Task: estimate the rVV10 result for AgSb2Br12 (P-1).
Answer: average volume per atom 30.7 A^3/atom

Q: What does r²SCAN+D3(BJ) give for VPO5 (P4/nmm)?
A: The average volume per atom is 11.3 A^3/atom.
Measurements on VPO5 (Pnma) find a volume of 11.87 Å³/atom (diffraction).

Task: estimate the DFT-r2SCAN result for BaMoS4 (I41/a).
Answer: average volume per atom 28.6 A^3/atom

Task: estimate the MACE-MPA-0 (machine-learned potential) result for TaLi5Zn4 (P4/mmm).
Answer: average volume per atom 15.6 A^3/atom